Computed values

Compound & Symmetry & System & observed & Method & Remark & Result \\
\hline
rhombohedral LiNSeTh & R-3m, #166 & +2.25% shear strain between [11-20] and [1-100] & - & DFT-PBEsol & - & lowest optical phonon at the zone centre (negative if imaginary) 82.18 cm⁻¹ \\
tetragonal CaPb4Te5 & I4/mmm, #139 & - & - & DFT-HSE06 & without LO-TO splitting & highest zone-center phonon 163 cm⁻¹ \\
hexagonal MgS3Zn2 & P63mc, #186 & - & - & optB88-vdW & doubtful: it includes the strain energy of another functional's geometry & formation energy -1.18 eV per atom \\
monoclinic Cd4PbSe3Te2 & Cm, #8 & - & - & GAM & - & formation energy -0.43 eV per atom \\
L21 Co2FeIn & - & - & volume 11.67 Å³/atom (diffraction) & r2SCAN+rVV10 & - & volume 13.0 Å³ per atom \\
LuCuO2 & P63/mmc & - & - & DFT-PBEsol & - & volume 14.4 Å³ per atom \\
tetragonal Au4BiIn2P & I4/mmm, #139 & - & - & PET-OMat-S (machine-learned potential) & - & lowest optical phonon at the zone centre (negative if imaginary) -68.04 cm⁻¹ \\
orthorhombic Cu2MnS4Zr & Fmm2, #42 & - & - & DFT-r2SCAN & - & hole mass (harmonic mean over directions) 1.566 m_e; shear modulus (Hill average) 16.68 GPa; Young's modulus (Hill average) 46.54 GPa; largest spin moment on one atom 4.261 μB; Poisson's ratio (Hill average) 0.395; longitudinal speed of sound in a polycrystal 4.843 km/s \\
rhombohedral BaCuPtZn & R3m, #160 & - & - & SevenNet-l3i5 (machine-learned potential) & - & elastic constant C44 6.03 GPa; Poisson's ratio (Hill average) 0.363; longitudinal speed of sound in a polycrystal 3.158 km/s; transverse speed of sound in a polycrystal 1.464 km/s; elastic Debye temperature 169.8 K \\
hexagonal CaCdHP & P63mc, #186 & - & - & PBEsol+D3(BJ)-ATM & - & calculated smallest direct gap 1.534 eV \\
trigonal As2CsRbZn2 & P-3m1, #164 & - & - & DFT-HSE06 & doubtful: it includes the strain energy of another functional's geometry & formation energy -0.52 eV per atom \\
monoclinic Cl5Cs2FKPd & Cm, #8 & on the lattice of Rb2KPdCl5F & - & DFT-HSE06 & doubtful: the average over energy may be far from the value at the Fermi level itself, and can even change the other way & density of states within about 0.2 eV of the Fermi level 0.504 states/eV per atom \\
trigonal BaO3Sm2 & P-3m1, #164 & - & - & MACE-MPA-0 (machine-learned potential) & - & formation energy -2.81 eV per atom \\
cubic CdF6MgRb2 & Fm-3m, #225 & - & - & DFT-r2SCAN & without LO-TO splitting & highest zone-center phonon 496 cm⁻¹ \\
orthorhombic AgCaIn2 & Cmcm, #63 & - & - & DFT-PBEsol & - & transverse speed of sound in a polycrystal 2.206 km/s; elastic Debye temperature 255.3 K \\
trigonal GaN3Sc2 & P-3m1, #164 & -1% biaxial strain in the (0001) plane & - & PBE0-1/3 & - & calculated smallest direct gap 4.489 eV \\